DFT results

Al1 C2 V1 (P3m1) by DFT-LDA (remark: doubtful: it includes the strain energy of another functional's geometry) → ΔH_f 0.18 eV/atom
Ag2 Ge1 S3 (Cmc2_1) by r2SCAN meta-GGA → unit-cell edge length a 11.80 Å, length of lattice vector b 7.031 Å, c-axis lattice parameter 6.450 Å, density 4.772 g/cm³, average nearest-neighbour interatomic distance 2.309 Å; vs measured: a = 11.79, b = 7.075, c = 6.342 Å (powder XRD refinement, on the paper's own axes), density = 4.828 g/cm³ (orthorhombic, calculated from lattice parameters, X-ray)